Calculations on trigonal Sn2GeSi in P3m1, #156 with PBE yield an average volume per atom of 28.9 Å3/atom.

Calculations on orthorhombic bismuth orthovanadate in Cmmm, #65 with LDA yield an average volume per atom of 12.5 Å3/atom. In the lab, BiVO4 (Pbcn) shows a volume of 13.44 Å³/atom (diffraction).

Calculations on monoclinic Co2RuTiSi8 in P2/m, #10 (at 4 GPa) with r2SCAN yield an average volume per atom of 13.7 Å3/atom.

With PBE, we obtain for trigonal Ga2InAlO6 in P-3m1, #164 (biaxially strained by -0.75% in the (10-10) plane) an average volume per atom of 10.9 Å3/atom.

Calculations on trigonal Hg2SrAs2 in P-3m1, #164 with PET-OMAD-S (machine-learned potential) yield an average volume per atom of 25.3 Å3/atom.

Calculations on orthorhombic Zn2Sr in Cmmm, #65 with PBEsol yield an average volume per atom of 24.1 Å3/atom. In the lab, Zn2Sr (Imma) shows a volume of 24.28 Å³/atom (diffraction).

With PET-OMat-S (machine-learned potential), we obtain for orthorhombic AlIn2As2Sb in Imm2, #44 (biaxially strained by -2.4% in the (010) plane) an average volume per atom of 28.8 Å3/atom.

With PBE, we obtain for Ru4GeSi in P-6m2 an average volume per atom of 13.8 Å3/atom.